- PbLa2SnO6 in R3: HSE06+BSE (remark: doubtful) binding energy E_bind of the lowest momentum-direct exciton 0.420 eV, E_opt (first bright exciton) 3.500 eV, index of refraction at 589 nm (excitons included) 2.362
- TaPt2Al in P4/mmm: DFT-r2SCAN (remark: without LO-TO splitting) highest Γ-point phonon frequency 311 cm⁻¹
- AlCu3 in P4/mmm: DFT-r2SCAN electronic density of states near the Fermi level (within about 0.2 eV) 0.290 states/eV per atom, average electron speed at the Fermi level 10.44 10⁵ m/s, direction-averaged ωp 8.936 eV, in-plane Drude plasma frequency 8.983 eV, unscreened plasma frequency along c 8.842 eV, direction-averaged ρλ 7.154 10⁻¹⁶ Ω m²
- Ba3Rh6Zn2Cd in C2/m: PET-OMat-S (machine-learned potential) formation energy per atom -0.2 eV per atom
- Sn6SiC in P3m1, biaxial ε∥ = +0.75%, (0001) plane: DFT-r2SCAN strain component in the direction normal to (0001) -0.357 %
- ordered Cd0.8Mg0.2Se0.4Te0.6 in R3m: DFT-PBEsol calculated electronic band gap 0.3 eV
- Ca8SnGeP2 in I4/mmm, at 1 GPa: DFT-PBEsol calculated electronic band gap 0.0 eV
- ordered HfAuIn0.25Ga0.75 in P-43m, under 4 GPa pressure: AM05 calculated min. direct gap 0.517 eV
- TaMo5 in Cmmm, biaxial ε∥ = +2%, (001) plane: r2SCAN+SOC electronic density of states near the Fermi level (within about 0.2 eV) 0.484 states/eV per atom, mean in-plane stress σ∥ (positive = tensile) 7.633 GPa
- hcp In in P63/mmc: DFT-PBEsol mean atomic volume 26 Å3/atom; vs observed: In (I4/mmm): volume = 26.02 Å³/atom (diffraction)
- Ta2AsPO10 in P-4m2: DFT-r2SCAN formation energy per atom -2.5 eV per atom
- NbCo2Ga in I4/mmm: MACE-MPA-0 (machine-learned potential) mean atomic volume 13 Å3/atom; vs observed: NbCo2Ga (Fm-3m): volume = 13.17 Å³/atom (diffraction)
- ordered Ga0.25Sc0.25In0.5N in Cm: DFT-PBEsol (remark: without LO-TO splitting) highest Γ-point phonon frequency 597 cm⁻¹
- MgScPtAu in F-43m: DFT (LDA) bulk elastic modulus 136 GPa
- tetragonal HfH2: DFT-r2SCAN cell length a 3.460 Å, c lattice constant 4.290 Å, crystal density 11.67 g/cc, mean nearest-neighbour (NN) spacing 2.035 Å, Hf–neighbour distance averaged over the 8 closest atoms 2.035 Å; vs observed: a = 3.461, c = 4.395 Å (diffraction), density = 11.4 g/cm³
- Lu2Al2GaN5 in R-3m, uniaxially strained by -1.2% along [1-100]: DFT-PBEsol ε(0) 38